CaGe₂O₅ in P1̄, uniaxially strained by -1.5% along [010]
functional: DFT-PBE
unit-cell edge length a: 5.599 Å
lattice constant b: 5.511 Å
length of lattice vector c: 6.984 Å
crystallographic density D_x: 4.650 g cm⁻³
average nearest-neighbour interatomic distance: 1.861 Å
minimum first-shell distance around O: 1.774 Å
lab value: CaGe2O5 (P-1): c = 6.862 Å (powder X-ray diffraction, on the paper's own axes); unstrained CaGe2O5 (phase not stated): density 4.86 g/cm³

wurtzite indium antimonide in P6₃mc, -0.5% biaxial strain parallel to (0001)
functional: DFT-PBE
calculated bandgap energy: 0.00 eV
lab value: unstrained InSb (zincblende, F-43m): band gap 0.18 eV (298 K)

cubic PbHfO3 in Pm-3m, at 4 GPa, started as Pm-3m
functional: PET-OMat-S (machine-learned potential)
average volume per atom: 14.0 A^3/atom
lab value: PbHfO3 (Pbam) at ambient pressure: volume 13.97 Å³/atom (diffraction)

SnSi₇ in Amm2, cell parameters taken from GeSi₇
functional: PET-OMat-S (machine-learned potential)
bulk modulus B_0: 99 GPa

Al₂SbAs in P4̄m2
functional: PET-OMAD-S (machine-learned potential)
remark: without LO-TO splitting
highest Γ-point phonon frequency: 350 cm⁻¹

Pb₃GeSn₂ in I4̄m2, at 3 GPa
functional: DFT (LDA)
calculated bandgap energy: 0.00 eV

4H-silicon carbide in P6₃mc, ε_biax = +2% in the (0001) plane, all other strains zero
functional: WC
remark: doubtful: the result may have an error that comes from the set-up or the analysis
conduction-band effective mass: 0.34 m₀
lab value: unstrained SiC (4H, P63mc): electron mass 0.36 m_e (300 K)

Ge2Ga2Te5 in P-3m1
functional: DFT (LDA)
average volume per atom: 25.3 A^3/atom